Simulation summary

formula & space group & method & result & experiment \\
\hline
TaSnGaO$_{6}$ & P-31c & r2SCAN & bulk over shear modulus 2.06; longitudinal sound speed 6.79 km/s; transverse sound speed 3.68 km/s; mean sound speed 4.11 km/s; Debye temperature 549 K; minimum lattice thermal conductivity 1.6 W/(m K) & - \\
C$_{12}$H$_{15}$N$_{3}$S$_{2}$ & Cc & r²SCAN+rVV10 & formation energy 0.0 eV per atom & - \\
Ta6Nb5Au & Immm & r2SCAN & states at Fermi level with spin-orbit coupling 0.99 per eV per atom & - \\
La2AgAu & P21/m & r2SCAN & states at the Fermi level 0.68 per eV per atom & - \\
Pb2SeS & R-3m & r²SCAN+rVV10 & calculated least direct gap 0.57 eV; calculated band gap with spin-orbit coupling 0.06 eV & PbS0.5Se0.5 (alloy, Fm-3m): band gap = 0.33 eV (300 K) \\
ZnBa$_{2}$SbP & P2$_{1}$/m & HSE06 & calculated band gap 0.9 eV & - \\
InCo$_{5}$Mg$_{2}$B$_{2}$ & P4/mbm & r2SCAN & resistivity times mean free path along worst axis 48.6 ×10⁻¹⁶ Ω m² & - \\
Ir$_{6}$MoHf & P4/mmm & r2SCAN & elastic constant (C11) 624 GPa; elastic constant (C12) 131 GPa; elastic constant (C13) 224 GPa; elastic constant (C33) 557 GPa; elastic constant (C44) 262 GPa; elastic constant (C66) 163 GPa & - \\
Ti4SiC2Sb & P-6m2 & r2SCAN & formation energy -0.8 eV per atom & - \\
Ga$_{12}$BaO$_{19}$ & P6$_{3}$mc & r2SCAN & bulk modulus 186 GPa & - \\
SrRhPdAl$_5$ & No. 44 & r2SCAN & shear modulus 42.0 GPa; Young's modulus 107 GPa; Poisson ratio 0.28; density 4.77 g/cm³; hydrostatic bulk modulus 79.0 GPa; universal anisotropy index 0.26 & - \\
C$_{6}$H$_{7}$BrN$_{2}$O$_{2}$ & Fdd2 & r²SCAN+rVV10 & field gradient Vzz (Br) -5.29 ×10²¹ V/m²; field gradient's asymmetry (Br) 0.18; quadrupole coupling size (Br) 39.5 MHz; highest NQR line (Br) 19.9 MHz & - \\